Calculated properties

Within SevenNet-l3i5 (machine-learned potential), GeAsO3 (space group Fm-3m) is found to have a V/N of 11.8 Å^3/atom.
As measured, MoVO5 (P4/n) at ambient pressure has a volume of 13.30 Å³/atom (diffraction). MoVO5 (space group I4mm) (at 5 GPa) was studied in DFT (PBEsol), where its V/N equals 15.7 Å^3/atom.
Measurements on unstrained InP (F-43m) find a volume of 25.03 Å³/atom (diffraction). Within GFN1-xTB (tight binding), zinc-blende InP (space group F-43m) (+2.4% uniaxial strain along [001]) is found to have a V/N of 26.8 Å^3/atom.
Experimentally, HfN (Fm-3m) has a volume of 11.53 Å³/atom (diffraction). HfN (space group P63/mmc) was studied in DFT (PBE), where its V/N equals 12.1 Å^3/atom.
GaAlNP (space group P3m1) (-0.8% biaxial strain in the (0001) plane) was studied in DFT (r2SCAN), where its V/N equals 15.1 Å^3/atom.
Within PBE+D3(BJ), ZrSe2 (space group P-3m1) (-1.5% uniaxial strain along [11-20]) is found to have a V/N of 24.0 Å^3/atom.
ordered ZrGe0.5Si0.5O4 (space group I-4) (-2% biaxial strain in the (001) plane) was studied in DFT (PBEsol), where its V/N equals 9.9 Å^3/atom.
NiIrSi2 (space group Pmn2_1) was studied in MACE-MPA-0 (machine-learned potential), where its V/N equals 13.4 Å^3/atom.